crystal; space group; functional; remark; computed E_gap [eV]; experimental value
AgI; P-3m1; hybrid DFT (HSE06); -; 2.56; AgI (phase not stated): band gap 2.82 eV
Cu2MnO4; No. 74; r2SCAN+U; -; 0.00; -
spinel magnesium orthogermanate; -; hybrid DFT (HSE06); -; 5.22; Mg2GeO4 (spinel, Fd-3m): optical gap 5.1 eV (film, spectroscopic ellipsometry)
LaOS; No. 64; hybrid DFT (HSE06); -; 2.49; optical gap 2.56 eV (the onset of absorption within the sulphur pairs, at an unstated temperature, by diffuse reflectance, on a powder)
MnFeVO4; No. 91; r2SCAN+U; -; 1.03; -
Cu2AlBS4; No. 31; hybrid DFT (HSE06); -; 2.73; -
NbWB2; Amm2; DFT-PBE; -; 0.00; -
SbXeF7; No. 11; r2SCAN+D4; -; 3.65; -
Li3(CN2)(N3); No. 2; DFT (r2SCAN); -; 4.11; -
RuOF3; No. 71; DFT (r2SCAN); -; 1.14; -
LiGd2SbO6; No. 14; DFT-PBE; -; 3.40; -
Na3Bi (sodium bismuthide); No. 225; hybrid DFT (HSE06); -; 0.13; Na3Bi (bilayer (two triple layers), (001) oriented, P63/mmc): band gap 0.41 eV (few layers, film, 2 layers, 5 K, scanning tunnelling spectroscopy)
Ba3In2O4Te2; No. 38; r2SCAN+rVV10; -; 2.04; -
LuHfO3F; No. 2; hybrid DFT (HSE06); -; 6.21; -
SrMgFeH5; No. 139; hybrid DFT (HSE06); -; 1.82; -
TbHg3; No. 221; DFT (r2SCAN); 4f levels left out; 0.00; -